Simulation summary

* ThCu2Si2 (space group I4/mmm): r2SCAN+rVV10 volume per atom 16.4 Å^3/atom
* NiBa₇Ge (space group P6̄m2, No. 187): DFT-r2SCAN volume per atom 52.2 Å^3/atom
* LiCaF3 (space group R3c): DFT-r2SCAN volume per atom 11.4 Å^3/atom
* SnCaLi₂ (space group Fm3̄m, No. 225): DFT-r2SCAN volume per atom 20.7 Å^3/atom
* Ni2TlIn2 (space group P-3m1): DFT-r2SCAN volume per atom 18.1 Å^3/atom
* Ta₂N₃ (space group P4̄m2, No. 115): DFT-r2SCAN volume per atom 10.2 Å^3/atom
* NbLiK₂O₄ (space group Pca2₁, No. 29): DFT-r2SCAN volume per atom 16.2 Å^3/atom
* SnZnBa (space group P6₃/mmc, No. 194): DFT-r2SCAN volume per atom 31.7 Å^3/atom [measured: volume = 31.37 Å³/atom (diffraction)]
* MoPTe (space group R3̄m, No. 166), without spin polarization: r2SCAN+D4 volume per atom 20.9 Å^3/atom
* ordered NBr₀.₅Cl₀.₅ (space group Imma, No. 74): r2SCAN+D4 volume per atom 29.2 Å^3/atom
* AgIrS2 (space group R3m): DFT-r2SCAN volume per atom 18.5 Å^3/atom
* Zn2TeSe (space group I-42d): r2SCAN+rVV10 volume per atom 25.1 Å^3/atom